crystal	space group	experiment	method	remark	calculated band gap [eV]
potassium thallium indium selenide KTl₅In₆Se₁₂	#125	-	HSE06	-	1.30
tetradymite-type Sb₂Te₂Se	#166	band gap 0.34 eV (296 K, optical transmission)	HSE06	-	0.36
rubidium lithium aluminum arsenide Rb₂LiAlAs₂	#64	-	HSE06+D3	-	2.31
LiBeAl₃Si₃₃C₃₆	#8	-	HSE06	-	3.02
CsTaWO₅F₂	#1	-	HSE06	-	4.14
rocksalt MgS	-	-	GW (G₀W₀@r2SCAN)	-	4.86
Zn3Ga8O3N8HF	Pmn21	-	HSE06+D3	-	2.41
aluminum carbide AlC₈	#191	-	r2SCAN	-	0.00
ZnH₄As₂O₈	#122	-	evGW0	-	7.71
thortveitite-type Sc₂Ge₂O₇	#12	-	G0W0 with spin-orbit coupling	-	7.15
aragonite-type NdBO₃	-	-	r2SCAN	4f levels left out	5.27
silver aluminum vanadium oxide Ag₃Al₂V₃O₁₂	#230	-	HSE06	-	3.46
LiAc2NbO6	P21/c	-	HSE06	-	5.06
Hg₃Zn₃Se₄S₂	#5	-	DD-r2SCANH with spin-orbit coupling	-	1.62
Sr3YbO4	Pm-3m	-	HSE06	-	1.74
Li₈Ca₅MgSi₄N₁₂	#12	-	HSE06	-	3.66